First-principles data

AM05 predicts that Ca3In2O6 (I4/mmm) has a hole eff. mass (directional harmonic avg.) of 0.904 m₀. PBEsol gives Cd1 O1 (Fm-3m) (+1.6% equibiaxial strain in (001), other strain components zero) a density of states within about 0.2 eV of the Fermi energy of 0.231 states/eV per atom, a mean Fermi velocity ⟨vF⟩ of 2.291 10⁵ m/s, a strain energy of 6.100 meV/atom and an average in-plane stress (tensile positive) of 4.628 GPa. rev-vdW-DF2 gives Hf2 S4 Se6 Sn3 (P3m1) (+1.5% biaxial strain parallel to (0001)) an atomic volume of 25.0 Å^3/atom. HSE12s gives Fe1 Hf4 Zn3 (P4/mmm) (spin-unpolarized) a calculated band-gap energy of 0.00 eV. N12 predicts that In6 Ir1 O12 (R-3) (+1% axial strain along [0001] at fixed cross-section) has a strain energy of 0.724 meV/atom and a uniaxial normal stress (compression negative) of 2.488 GPa. PBEsol gives Pt7 Rh2 (P-31m) a formation energy of 0.00 eV per atom. r2SCAN+rVV10 predicts that FePb2C6P6 (P-3) has an atomic volume of 22.3 Å^3/atom. rev-vdW-DF2 gives Hg1 Se1 (Pnma) a calculated minimum direct band gap of 1.047 eV. When Hg1 Se1 (F-43m) is measured, the band gap is 0.0 eV (zero-gap material). HSE03 gives Al4 Nb1 Pt2 Ta2 (C222) (4 GPa) a calculated band-gap energy of 0.00 eV. SevenNet-0 (machine-learned potential) gives Bi2 Na1 O12 Ti4 Tl1 (Amm2) (remark: without LO-TO splitting) a maximum zone-center phonon frequency (no LO-TO splitting) of 824 cm^-1. SCAN+rVV10 gives Co1 Cu1 Ti4 (P4/mmm) a net spin moment of 0.13 μ_B/atom. r2SCAN gives LaNi2Ge (Cmcm) (-1.6% biaxial strain in the (001) plane) a lattice parameter a of 4.016 Å, a unit cell dimension b of 17.07 Å, a lattice parameter c of 4.114 Å, a mass density of 7.744 g/cm^3, a mean nearest-neighbor separation of 2.542 Å and a minimum first-shell distance around Ge of 2.340 Å. rVV10 gives Re1 S6 V2 (Cm) ([010] axis strained uniaxially by -1.5%) a calculated band-gap energy of 0.00 eV. PBEsol+DMFT predicts that Co1 Ni3 Sn6 Y1 (Cm) (-3% equibiaxial strain in (001), other strain components zero) has a long-time d-shell moment in the paramagnet (maximum over sites) of 0.107 Bohr magnetons, a largest instantaneous d-shell magnetic moment of 1.313 Bohr magnetons and a quasiparticle mass renormalization of 1.146. rVV10 gives ZrPt2Se3Te3 (P3m1) an atomic volume of 25.5 Å^3/atom. PBEsol gives Nb1 Pt3 (I4/mmm) a density of states within about 0.2 eV of the Fermi energy of 0.517 states/eV per atom and a mean Fermi velocity ⟨vF⟩ of 4.665 10⁵ m/s. PBEsol gives Li4 Mg1 P2 (R-3m) a formation energy of -0.55 eV per atom. LDA gives Na2 O4 Se1 (Cmcm) (+1.5% axial strain along [010] at fixed cross-section) a hole eff. mass (directional harmonic avg.) of 3.040 m₀. rVV10 gives Ni2 Se6 V1 (C2/m) a density of states within about 0.2 eV of the Fermi energy of 0.583 states/eV per atom, a spin polarization around the Fermi energy of 42.92 %, a modulus of rigidity (Hill average) of 8.04 GPa, a polycrystalline Young's modulus (Hill) of 22.67 GPa, a largest on-site spin moment of 1.282 Bohr magnetons and a VRH Poisson's ratio of 0.409. r2SCAN gives Al2 As3 Ga2 N1 (P-4m2) (+0.75% biaxial strain parallel to (001)) an atomic volume of 19.6 Å^3/atom. AM05 gives Ta4Fe2NiPtSn4 (I-4) an atomic volume of 17.9 Å^3/atom. PBEsol predicts that Sr2LuInTe4 (P2/m) has a formation energy of -1.23 eV per atom. HSE06 gives ordered Mg6ZnIn1.5Ga0.5 (P-6) (+2% biaxial strain parallel to (10-10)) a density of states within about 0.4 eV of the Fermi energy of 0.347 states/eV per atom, a strain energy of 4.511 meV/atom and an average in-plane stress (tensile positive) of 1.467 GPa. PET-MAD-S 1.6 (machine-learned potential) predicts that B2 Ga1 P3 (Imm2) has a lowest ω_opt(Γ) (< 0 if imaginary) of 159.9 cm^-1. HSE06@PBE gives ordered GeS0.5Te0.5 (R3m) (+1.5% equibiaxial strain in (0001), other strain components zero) a calculated band-gap energy of 0.60 eV. MACE-MPA-0+D3(BJ) (machine-learned potential) gives CO2-I a formation energy of -1.52 eV per atom. PBEsol gives Cr1 Na2 O4 (R-3) (+0.5% biaxial strain parallel to (0001)) an atomic volume of 15.3 Å^3/atom. Experimentally, unstrained Cr1 Na2 O4 (Cmcm) has a volume of 13.84 Å³/atom (diffraction). rev-vdW-DF2 predicts that Sb1 Se4 Te1 (C2/m) has a density of states within about 0.4 eV of the Fermi energy of 0.343 states/eV per atom and a total energy with respect to the P2/m-ordered phase of 0.760 meV/atom. HSE06 predicts that Au1 Cu3 Sn6 (R-3m) ([0001] axis strained uniaxially by -2%) has a density of states within about 0.2 eV of the Fermi energy of 0.347 states/eV per atom, a strain energy of 2.076 meV/atom and a uniaxial normal stress (compression negative) of -1.606 GPa. TPSS predicts that Nb1 S8 Sn1 Zr2 (P2/m) has a density of states within about 0.4 eV of the Fermi energy of 0.278 states/eV per atom. r2SCAN gives O6 Ru1 Sr2 Zn1 (I4/m) a net spin moment of 0.20 μ_B/atom. WC gives Al5 Cu6 W1 (Cmmm) a density of states within about 0.4 eV of the Fermi energy of 0.389 states/eV per atom.